Computed values

At the PBE+D3 level, hexagonal perovskite Ba$_{5}$Ta$_{4}$O$_{15}$ shows an atomic volume of 14 Å^3/atom. Experiment gives it a volume of 14.29 Å³/atom (298 K, diffraction).
At the revPBE+D3 level, α-Nb$_{2}$C [Pnma, #62] shows an atomic volume of 14 Å^3/atom.
At the r2SCAN+D4 level, CsErZnTe$_{3}$ [Cmcm, #63] shows an atomic volume of 36 Å^3/atom. In the lab, it shows a volume of 35.01 Å³/atom (153 K, diffraction).
According to DFT-PBE, Na$_{2}$Ti$_{3}$O$_{7}$ [P2$_{1}$/m, #11] has an atomic volume of 12 Å^3/atom. Experimentally, it has a volume of 12.16 Å³/atom (diffraction).
According to AM05, PdSn2 [I41/acd] has an atomic volume of 21 Å^3/atom. In experiments on it, the volume is 21.37 Å³/atom (diffraction).
At the rVV10 level, Cs$_{3}$Bi$_{2}$I$_{6}$Cl$_{3}$ [P$\bar{3}$m1, #164] shows an atomic volume of 42 Å^3/atom.
At the r2SCAN0 level, defect chalcopyrite ZnGa2S4 [I-4] shows an atomic volume of 21 Å^3/atom.
According to BEEF-vdW, Tl2Cd2(SO4)3 [P213] has an atomic volume of 16 Å^3/atom. Experimentally, Tl2Cd2(SO4)3 (P213) has a volume of 14.89 Å³/atom (295 K, diffraction).